Calculated properties

crystal  symmetry  system  theory  remark  result  measured
NiCu2Al4  R3m  neutral Ni-on-Al antisite (site 3 of 4), 28-atom cell  PBE  doubtful: the cell, or its vacuum, may be too small for this result  mean outward shift of the defect site's first shell of neighbours -0.045 Å  -
HfZrCl₈  P1, no. 1  Te atom occupying a Cl lattice site (Te_Cl) (site 4 of 4), on 1 of 24 sublattice sites  r²SCAN+rVV10  -  calculated widest gap near the Fermi level 1.419 eV; calculated gap between filled and empty levels 1.203 eV  -
rhombohedral Sb  R-3m  -  PBE  doubtful  density of states within about 0.2 eV of the Fermi level 0.063 states/eV per atom  -
BN  -  Ge atom occupying a B lattice site (Ge_B) in a sheet, on 1 of 16 sublattice sites  PBE  -  net spin moment of the cell 1 μB; largest spin moment on one atom 0.301 μB  -
Ag₄Cu₄Zn₃Cd  Pmm2, no. 25  -  PET-OMAD-S (machine-learned potential)  -  highest zone-centre vibration of the computed cell 323.8 cm⁻¹  -
ScBiSb2Te6  Cm  sheet, 2 layers  rVV10  -  mean distance to the nearest neighbour 3.001 Å; height between the outermost atoms 17.85 Å; mean spacing of the layers 10.38 Å  -
InSbTe₃  -  sheet  HSE06  doubtful  electron affinity 4.84 eV  -
B11 ZrAg  -  -  rev-vdW-DF2  -  density of states within about 0.2 eV of the Fermi level 0.575 states/eV per atom; mean Fermi velocity 4.887 10⁵ m/s  -
Ni₃Fe  Cmmm, no. 65  -  WC  -  density of states within about 0.4 eV of the Fermi level 1.021 states/eV per atom; spin polarisation near the Fermi level -62.72 %; largest spin moment on one atom 2.685 μB  Ni3Fe (Pm-3m): ordered moment 2.75 μB (for Fe, neutron diffraction)
AlGa3Se2S2  -  sheet  HSE06@PBE  doubtful  ionization energy 6.30 eV  -
Na₂LiGaAs₂(110) surface  Cmce, no. 64  13.9 Å thick layer  PBEsol  -  calculated smallest direct gap 0.728 eV  -
ZnSe  -  (110) film, thickness: approx. 8 Å  revTPSS  -  calculated smallest direct gap 2.171 eV  -
Na₂SeO₃  P321, no. 150  neutral Na monovacancy (V_Na) (site 2 of 3), 36-atom simulation cell  PBEsol  -  net spin moment of the cell 0.999 μB; largest spin moment on one atom 0.095 μB  -
K₄BrCl₃  Pm-3m, no. 221  -  r2SCAN  -  highest zone-centre vibration of the computed cell 157.6 cm⁻¹; energy of mixing from KCl and KBr in the Fm-3m structure 7.914 meV/atom  -
CaN₂(100) surface  I4/mmm, no. 139  5.3 Å thick layer  PBEsol  -  density of states within about 0.2 eV of the Fermi level 0.609 states/eV per atom  -
Cd₃HgTe₂S₂  Cm, no. 8  -  PBEsol  -  density 6.054 g/cm³; mean distance to the nearest neighbour 2.611 Å; lattice constant a 16.12 Å; lattice constant b 4.381 Å; lattice constant c 7.519 Å; β of the conventional cell 117.7 °  -
L12 Pd3Sn  Pm-3m  (111) surface, 6.9 Å film  LDA  -  work function 5.08 eV  -
HfNi2Si2  I4/mmm  -  PBEsol  -  formation energy -0.83 eV/atom  -
CeRu₂Si₂(100) surface  I4/mmm, no. 139  8.3 Å thick layer  PBEsol  -  mean distance to the nearest neighbour 2.499 Å; distance between the film's outermost nuclei 6.300 Å; shortest distance between two atoms 2.336 Å  -
hcp Ru  P63/mmc  -  LDA  -  density of states within about 0.2 eV of the Fermi level 0.831 states/eV per atom  -
K₂Na₅AgSe₄  Cm, no. 8  -  SevenNet-0 (machine-learned potential)  doubtful: the cell and its end members may not have kept one structure  energy of mixing from KAg3Se2 and KNa3Se2 in the C2/m structure -35.09 meV/atom  -
Ni₄As₃Se₅  R3, no. 146  -  PBEsol  -  lattice constant a 8.192 Å; lattice constant c 10.06 Å  -
La₂YNbO₇  Ama2, no. 40  -  MACE-MPA-0 (machine-learned potential)  -  volume 14.6 Å³/atom  -
InAlS₃  R-3, no. 148  Cl atom occupying a S lattice site (Cl_S), on 1 of 18 sublattice sites  PBE  -  lattice constant a 6.370 Å; lattice constant c 17.53 Å; mean distance from the doped site to its 4 nearest neighbours 2.768 Å; change in volume per atom 2.134 %  -
NaSbSe₂  C2/m, no. 12  -  LDA  -  calculated band gap 0.57 eV  NaSbSe2 (Fm-3m): band gap 1.3 eV (298 K, approximate)
Y₃ICl₂  -  sheet  r2SCAN  -  mean distance to the nearest neighbour 2.819 Å; height between the outermost atoms 7.290 Å; lattice constant a 6.627 Å; mean distance from Cl to its 3 nearest neighbours 2.756 Å; mean distance from I to its 3 nearest neighbours 3.145 Å  -
CdZnS₂  P3m1, no. 156  -  PBE0  -  calculated widest gap near the Fermi level 3.076 eV; calculated gap between filled and empty levels 3.076 eV  -
CdCl2-type CoCl₂  R-3m, no. 166  sheet, 4L  PBE  -  largest spin moment on one atom 2.456 μB  -
NaCoOTe(11-20) surface  R3m, no. 160  9.8 Å thick layer  r2SCAN  doubtful: the cells may differ in a second way, such as a distortion that only some of them made, so their differences needn't come from the stated change  largest spin moment on one atom 2.153 μB  -
cubic Si₃N₄  -  -  HSEsol  -  calculated widest gap near the Fermi level 4.575 eV; calculated gap between filled and empty levels 4.575 eV  band gap 4.8 eV (cubic spinel, powder, soft X-ray absorption and emission spectroscopy)
Al₅PAs₄(11-20) surface  R3m, no. 160  8.0 Å thick layer  PBE+D3  -  ionization energy 5.33 eV  -
rock-salt TlBr  Fm-3m  (110) surface, 13.9 Å film  PBEsol  -  ionization energy 5.29 eV  -